Computed values

Formula	Symmetry	Case	Method	Remark	Computed bandgap [eV]	measured
monoclinic WMo3S6Se2	#8	+1.5% biaxial strain parallel to (100)	GFN1-xTB (tight binding)	doubtful: it relaxed to a cell whose proportions differ from the given one's by over 8%	0.84	-
orthorhombic Ag4AlVO6	#22	-	HSE06	-	1.15	-
monoclinic AgCrO2 (silver chromite)	#12	-0.75% biaxial strain parallel to (010)	PBEsol	-	0.78	unstrained AgCrO2 (R-3m): band gap 1.68 eV
CaF2	P4/mmm	-	r²SCAN	-	5.81	CaF2 (Fm-3m): band gap 12.1 eV
monoclinic ScTaCl8	#3	+2% biaxial strain parallel to (001)	PBE+D3(BJ)	-	2.05	-
orthorhombic SnH4 (stannane)	#50	-	PBEsol+D3(BJ)	-	3.60	-
cubic RbAlO2 (rubidium aluminate)	#227	+1.5% biaxial strain parallel to (110)	PBE	-	3.20	-
orthorhombic Co2Al13Cd	#38	+1% biaxial strain parallel to (001)	PBE	-	0.00	-
trigonal SnGeSbGaTe5	#156	-	optB88-vdW	-	0.00	-
monoclinic NaLiGa8	#12	-	rVV10	-	0.00	-
monoclinic Y2HfGeO7	#8	-	r²SCANh	-	3.68	-
AlB3N4	P-6m2	-	GW (G0W0@PBE)	-	4.20	-
SnCSi2O8	C2	+3% biaxial strain in the (010) plane	mBJ	-	4.74	-
orthorhombic In3P2Sb	#22	-	PBEsol0	-	1.01	-
high quartz (silica)	-	-	optB88-vdW	-	5.70	SiO2 (amorphous): band gap 8.9 eV (approximate)
monoclinic Ta2O5 (tantala)	#11	lattice parameters set to V2O5 values	PBE0+D3(BJ)-ATM	-	4.99	unstrained Ta2O5 (Amm2): band gap 4.0 eV (powder, diffuse reflectance)
monoclinic CdZnW2O8	#3	+1.2% strain applied along the [100] axis	LDA	-	2.83	-
NaCl-type silver chloride	-	+1.5% strain applied along the [110] axis	GW (G0W0@PBE)	-	2.12	unstrained AgCl (Fm-3m): band gap 3.2 eV (indirect)
monoclinic HfZrO4 (HZO)	#7	+1.5% biaxial strain parallel to (001)	PBE	-	3.72	-
rhombohedral HfTaC	#160	-	PBE	-	0.00	-
trigonal In2GaP3	#156	-	GW (G0W0@PBE)	-	1.16	-
monoclinic Ga5AlP6	#8	-	GW (G0W0@PBE)	-	2.17	-
orthorhombic Zr3N2O3	#36	+2.25% biaxial strain parallel to (001)	PBE	-	2.75	-
monoclinic InGaAl4N6	#8	-2.25% strain applied along the [010] axis	HSE06@PBE	-	3.54	-